Computed values

formula & symmetry & case & functional & remark & result & experiment \\
\hline
ordered PtGe₀.₅Si₀.₅ & - & (100)-oriented film, thickness ≈ 7 Å, indices referred to the ordered cell & r2SCAN+SOC & - & near-Fermi-level density of states (DOS, window half-width ≈ 0.2 eV) 0.394 states/eV per atom & - \\
TiP (titanium phosphide) & P6₃/mmc, no. 194 & (112̄0) facet, 8.6 Å slab & DFT (PBEsol) & - & near-Fermi-level density of states (DOS, window half-width ≈ 0.2 eV) 0.687 states/eV per atom & - \\
ordered NiSi₀.₅Ge₀.₅ & Pmc2₁, no. 26 & - & DFT (PBE) & - & near-Fermi-level density of states (DOS, window half-width ≈ 0.2 eV) 0.276 states/eV per atom & - \\
FeB (iron monoboride) & Pnma, no. 62 & - & DFT (PBEsol) & - & near-Fermi-level density of states (DOS, window half-width ≈ 0.2 eV) 0.792 states/eV per atom; spin polarisation of the electronic states near the Fermi level -76.74 %; maximum local spin moment 1.164 μ_B & ordered moment = 1.1 μB (for Fe, 4 K, magnetisation) \\
AgAu₆ & C2/m, no. 12 & (001) facet, 12.7 Å slab & DFT (PBEsol) & doubtful: the k-mesh, or the interpolation on it, may be too coarse & near-Fermi-level density of states (DOS, window half-width ≈ 0.2 eV) 0.296 states/eV per atom & - \\
corundum-type titanium(III) oxide & - & (101̄1) facet, 8.3 Å slab & PBE+U & - & near-Fermi-level density of states (DOS, window half-width ≈ 0.2 eV) 0.268 states/eV per atom & - \\
ThCr2Si2-type As₂BaRh₂ & - & (101) facet, 7.7 Å slab & DFT (r2SCAN) & - & near-Fermi-level density of states (DOS, window half-width ≈ 0.2 eV) 0.290 states/eV per atom & - \\
ordered CoGa₀.₅Al₀.₅ & P4/mmm, no. 123 & (110) facet, 6.0 Å slab & DFT (PBEsol) & - & near-Fermi-level density of states (DOS, window half-width ≈ 0.2 eV) 0.872 states/eV per atom & - \\
WGe₂ (tungsten digermanide) & I4/mmm, no. 139 & - & DFT (PBEsol) & - & near-Fermi-level density of states (DOS, window half-width ≈ 0.2 eV) 0.280 states/eV per atom; Fermi velocity averaged over the Fermi surface 4.644 10⁵ m/s & - \\
LiFeAs & P4/nmm & (100) surface, 5.7 Å film & DFT (PBE) & doubtful & near-Fermi-level density of states (DOS, window half-width ≈ 0.2 eV) 0.802 states/eV per atom & - \\
HfTaTe₄ & P2/m, no. 10 & - & rev-vdW-DF2 & - & near-Fermi-level density of states (DOS, window half-width ≈ 0.2 eV) 0.503 states/eV per atom & - \\
fluorite-type CoSi2 & Fm-3m & (111) surface, 9.2 Å film & DFT (PBE) & - & near-Fermi-level density of states (DOS, window half-width ≈ 0.2 eV) 0.661 states/eV per atom & - \\
WCu5 & P6322 & (10-10) surface, 7.7 Å film & DFT (PBEsol) & - & near-Fermi-level density of states (DOS, window half-width ≈ 0.2 eV) 0.826 states/eV per atom & - \\
L12 Pd₃Sc & Pm3̄m, no. 221 & (111) facet, 6.8 Å slab & DFT (PBE) & - & near-Fermi-level density of states (DOS, window half-width ≈ 0.2 eV) 0.653 states/eV per atom & - \\
hcp hafnium & - & - & DFT (PBE) & - & near-Fermi-level density of states (DOS, window half-width ≈ 0.2 eV) 0.797 states/eV per atom & - \\
IrPt & R3̄m, no. 166 & (101̄0) facet, 4.7 Å slab & DFT (LDA) & - & near-Fermi-level density of states (DOS, window half-width ≈ 0.2 eV) 1.356 states/eV per atom & - \\